With SevenNet-l3i5 (machine-learned potential), we obtain for NiAl2Co in Cm, No. 8 a K_0 of 176 GPa.
With MACE-MPA-0+D3(BJ) (machine-learned potential), we obtain for Zn2Cd2Be3Te7 in R3m, No. 160 a K_0 of 54 GPa.
Calculations on B2 AlCo in Pm-3m, No. 221 with PBE yield a K_0 of 181 GPa. In experiments on it, the bulk modulus is 162 GPa.
Calculations on Ge4PbC3 in P3m1 with PET-OMAD-S (machine-learned potential) yield a K_0 of 96 GPa.
With LDA, we obtain for ZrHfN2 in P4/mmm, No. 123 a K_0 of 296 GPa.
Calculations on ZrHf3N4 in Pm-3m, No. 221 with LDA yield a K_0 of 302 GPa.
With PET-OMat-S (machine-learned potential), we obtain for AgScSTe in P1 a K_0 of 39 GPa.
With PBEsol+D3(BJ), we obtain for InAlP2 in P3m1 (on the lattice of InAlAs2) a K_0 of 48 GPa.